First-principles data

compound; symmetry; case; functional; remark; electron affinity [eV]; lab value
diamond cubic Si; Fd-3m; (111) surface, 6.3 Å film, hydrogen-capped; DFT-PBEsol; -; 3.58; -
monoclinic indium(II) selenide; C2/m; freestanding sheet, 1 layer thick; HSE06@PBE; -; 3.44; InSe (layered, R3m): electron affinity = 4.45 eV (few layers)
orthorhombic ZnGeN2; Pna21; (100) surface, 5.5 Å film; PBE+D3(BJ); -; 4.18; -
gold monoselenide; -; (010)-oriented slab, thickness ~8 Å, Ag replacing the outermost Au atoms; DFT (LDA); -; 4.61; -
boron nitride; P-6m2; freestanding sheet, 2-layer stack; DFT (LDA); doubtful; 1.82; BN (cubic, F-43m): electron affinity = -0.3 eV
ordered Sb2Se1.5Te1.5; C2/m; (010) surface plane, 8.3 Å slab; hybrid DFT (HSE06); -; 3.89; -
In2GaAs2Sb; Cm; (010) surface plane, 6.4 Å slab; DFT-PBEsol; -; 4.59; -
AlBNSb; P3m1; (11-20) surface plane, 5.1 Å slab; vdW-DF-cx; -; 4.49; -
Hg2ZnTe3; Imm2; (010) surface plane, 6.7 Å slab; DFT (LDA); -; 4.14; -
Mg3Zn3SSe5; Cm; (010) surface plane, 18.5 Å slab; DFT-PBE; -; 4.01; -
TiGeO4; I41/a; (001) surface, 5.1 Å film; DFT-PBEsol; -; 4.63; -
aluminium antimonide; F-43m; (110) surface plane, 4.4 Å slab; DFT-PBE; -; 3.74; electron affinity = 3.6 eV ((110) face, photoelectric threshold minus the band gap)
2H-tungsten telluride; P63/mmc; freestanding sheet, 4-layer stack; rev-vdW-DF2; -; 3.96; -
silicon dioxide; -; (001)-oriented slab, around 7 Å in thickness; DFT-PBE; -; 4.51; -
ordered Sc0.75Al0.25N; R-3m; (11-20) surface plane, 6.2 Å slab; SCAN; -; 2.35; -
Si6As5P; -; freestanding sheet; DFT (LDA); doubtful; 4.20; -